Computed values

Formula, Space group, System, Theory, Result, lab value
calcium hexaboride, Pm-3m, -, r2SCAN meta-GGA, lattice constant a 4.139 Å; density 2.457 g/cm³; mean distance to the nearest neighbour 1.867 Å, "a = 4.15 Å (CaB6 type (D21)), density 2.45 g/cm³"
SnGeSe4, P-3m1, -, r2SCAN+D3(BJ), lattice constant a 3.712 Å; lattice constant c 12.34 Å; density 5.718 g/cm³; mean distance to the nearest neighbour 2.638 Å; shortest distance from Se to its first shell of neighbours 2.593 Å; longest distance from Se to its first shell of neighbours 2.682 Å, -
wittichenite Cu3BiS3, -, -, DFT (PBE), lattice constant a 6.888 Å; lattice constant b 7.719 Å; lattice constant c 10.40 Å; density 5.952 g/cm³; mean distance to the nearest neighbour 2.314 Å; shortest distance from S to its first shell of neighbours 2.255 Å, "a = 6.716, b = 7.723, c = 10.395 Å (diffraction, on the paper's own axes), density 6.19 g/cm³ (wittichenite)"
Sn3Si3C4Ge2, P3m1, -, DFT (PBE), lattice constant a 3.351 Å; lattice constant c 20.67 Å; density 5.236 g/cm³; mean distance to the nearest neighbour 2.151 Å; shortest distance from Sn to its first shell of neighbours 2.117 Å; longest distance from Sn to its first shell of neighbours 3.351 Å, -
BaMnSb2 (barium manganese antimonide), I4/mmm, pressure: 3 GPa, DFT (PBEsol), lattice constant a 4.308 Å; lattice constant c 23.40 Å; density 6.666 g/cm³; mean distance to the nearest neighbour 2.949 Å; shortest distance from Sb to its first shell of neighbours 2.655 Å; longest distance from Sb to its first shell of neighbours 3.046 Å, "BaMnSb2 (D023, I4/mmm) at ambient pressure: a = 4.53, c = 24.34 Å"
CuGaI4 (copper gallium iodide), I-4, biaxially strained by +2.25% in the (001) plane, DFT (PBEsol), lattice constant a 6.264 Å; lattice constant c 11.12 Å; density 4.877 g/cm³; mean distance to the nearest neighbour 2.574 Å; shortest distance from Cu to its first shell of neighbours 2.573 Å; longest distance from Cu to its first shell of neighbours 2.573 Å, "unstrained CuGaI4 (I-4): a = 6.123, c = 11.497 Å (diffraction)"
PtAgCu4, Pm, -0.5% biaxial strain in the (001) plane, DFT (PBEsol), lattice constant a 4.402 Å; lattice constant b 2.724 Å; lattice constant c 6.441 Å; density 12.03 g/cm³; mean distance to the nearest neighbour 2.540 Å; shortest distance from Pt to its first shell of neighbours 2.578 Å, -
MoGeSi, I4mm, biaxially strained by -0.75% in the (001) plane, DFT (PBEsol), lattice constant a 3.221 Å; lattice constant c 8.037 Å; density 7.834 g/cm³; mean distance to the nearest neighbour 2.613 Å; shortest distance from Mo to its first shell of neighbours 2.607 Å; longest distance from Mo to its first shell of neighbours 2.749 Å, -